DFT results

Task: estimate the WC result for TaCoSi (F-43m).
Answer: conduction-band effective mass 0.44 m₀

Task: estimate the r2SCAN meta-GGA result for WNi4Al3 (#139).
Answer: electronic DOS in a window of about ±0.2 eV centered on the Fermi energy 0.499 states/eV per atom

Q: What does optB88-vdW give for PtTa2Te5Se (Cm)?
A: The volume is 28.2 Å3/atom.

Task: estimate the vdW-DF-cx result for CrPt3Te8 (#12).
Answer: net magnetic moment μ 0.24 μB/atom

Task: estimate the r2SCAN meta-GGA result for InAl2 (#164) ((0001)-plane biaxial strain: -2%) (remark: doubtful).
Answer: strain energy per atom 7.000 meV/atom

Task: estimate the MGGAC result for NbAu6Zn (#123).
Answer: electronic DOS in a window of about ±0.2 eV centered on the Fermi energy 0.433 states/eV per atom

Task: estimate the PBEsol+DMFT result for YRuIn5 (#123).
Answer: largest lasting magnetic moment of any d shell in the paramagnetic regime 0.090 μ_B, maximum instantaneous local moment of a d shell 1.446 μ_B and quasiparticle mass enhancement 1.080

Task: estimate the r2SCAN meta-GGA result for Ir21B6Sn2 (#225) (at p = 10 GPa).
Answer: volume 12.7 Å3/atom

Q: What does DFT (PBEsol) give for Ga2As2Se3Te3 (#10)?
A: The volume is 24.1 Å3/atom.

Task: estimate the DFT (PBEsol) result for WC-type ZrSe.
Answer: enthalpy of formation -1.47 eV/atom

Task: estimate the MACE-MPA-0+D3(BJ) (machine-learned potential) result for ordered Zr0.5Ti0.5S2 (#10) ((100)-plane biaxial strain: +1.5%).
Answer: strain energy per atom 4.846 meV/atom and ⟨σ∥⟩ (tension positive) 2.446 GPa

Q: What does PBEsol+SOC give for RhFe3 (Pmmn) (remark: doubtful)?
A: The electronic DOS in a window of about ±0.2 eV centered on the Fermi energy is 1.384 states/eV per atom and the maximum local spin moment is 0.001 μ_B.

Q: What does WC give for LaCuGe (#187) ((0001)-plane biaxial strain: +1.5%) (remark: without LO-TO splitting)?
A: The top zone-centre optical mode is 223 1/cm.

Q: What does PET-MAD-S 1.6 (machine-learned potential) give for wurtzite MgSe (#186) ([1-100] axis strained uniaxially by -1.5%)?
A: The volume is 26.2 Å3/atom.

Q: What does MACE-MPA-0+D3(BJ) (machine-learned potential) give for ilmenite-type MgGeO3?
A: The volume is 9.9 Å3/atom.
As measured, it has a volume of 9.67 Å³/atom (diffraction).

Q: What does r2SCAN meta-GGA give for Na3PO4 (#121)?
A: The mass density is 2.536 g/cm3, the mean nearest-neighbour (NN) spacing is 1.824 Å, the lattice constant a is 4.887 Å, the c-axis length is 8.986 Å and the mean distance d_avg of the 4 nearest atoms from the Na site is 2.284 Å.

Q: What does DFT-LDA give for Mn5Au (Cmmm)?
A: The net magnetic moment μ is 0.00 μB/atom.

Task: estimate the r2SCAN meta-GGA result for ordered In0.5Ga0.5Sb (#156) (remark: without LO-TO splitting).
Answer: top zone-centre optical mode 208 1/cm

Task: estimate the DFT (PBEsol) result for NbCuCo (#194).
Answer: enthalpy of formation -0.05 eV/atom

Task: estimate the DFT (PBEsol) result for YAgO2 (P63/mmc).
Answer: elastic stiffness constant C33 268.1 GPa, elastic stiffness constant C44 9.99 GPa and Hill-averaged Poisson ratio 0.379

Q: What does r2SCAN meta-GGA give for Li2Cd2PSb (#160)?
A: The frequency of the lowest Γ-point optical mode (negative values denote imaginary frequencies) is 49.99 1/cm.

Task: estimate the PET-OMAD-S (machine-learned potential) result for CdMg5S5Se (#156).
Answer: volume 23.5 Å3/atom

Q: What does DFT-LDA give for Ga2SnGeSb2Te8 (#6)?
A: The electronic DOS in a window of about ±0.4 eV centered on the Fermi energy is 0.296 states/eV per atom.

Task: estimate the r2SCAN meta-GGA result for Mg3PtPd8 (#166).
Answer: electronic DOS in a window of about ±0.4 eV centered on the Fermi energy 0.598 states/eV per atom, polycrystalline shear modulus in the Voigt-Reuss-Hill approximation 31.10 GPa, Hill-averaged Young's modulus 86.86 GPa, elastic stiffness constant C11 207.4 GPa, elastic stiffness constant C12 116.2 GPa and elastic stiffness constant C13 93.54 GPa